Calculated properties

SnSi2 (Imma), at 1 GPa by revTPSS -> density of states within about 0.2 eV of the Fermi level 0.122 states/eV per atom
CdMg2Ru (#44) by DFT (r2SCAN) -> formation energy 0.01 eV per atom
Al2B3P5 (Imm2) by DFT-PBEsol (remark: without LO-TO splitting) -> highest zone-center phonon frequency 732 cm⁻¹
PdTa3Zn2 (#123) by r2SCAN+D3(BJ)-ATM -> computed band gap 0.00 eV
Ta4Au (Fmmm), -2% biaxial strain in the (010) plane by EAM (force field) (remark: doubtful: it relaxed to a cell whose proportions differ from the given one's by over 8%; without LO-TO splitting) -> highest zone-center phonon frequency 178 cm⁻¹
Ge5N8Si (#216), -0.75% (111) biaxial strain by PET-OMat-S (machine-learned potential) -> energy relative to the unstrained cell 2.048 meV/atom, mean in-plane stress, positive in tension -4.467 GPa
CoCu2Fe2 (#10) by MS-B86bl (remark: doubtful: it includes the strain energy of another functional's geometry) -> energy of mixing from CoCu4 and CoFe4 in the R-3m structure -15.42 meV/atom
CoPt8 (I4/mmm), at 15 GPa by DFT (LDA) -> computed band gap 0.00 eV
CaGe3Ir (#107) by PET-OMat-S (machine-learned potential) (remark: without LO-TO splitting) -> highest zone-center phonon frequency 241 cm⁻¹
C2Sc2V (#15) by hybrid DFT (HSE06) -> formation energy -0.68 eV per atom
C2GeN2S2 (#2) by r2SCAN+rVV10 -> formation energy 0.16 eV per atom
tetragonal PtS, pressure: 9 GPa by HSEsol -> volume 17.2 Å³ per atom [experiment: PtS (P42/mmc) at ambient pressure: volume = 18.36 Å³/atom (diffraction)]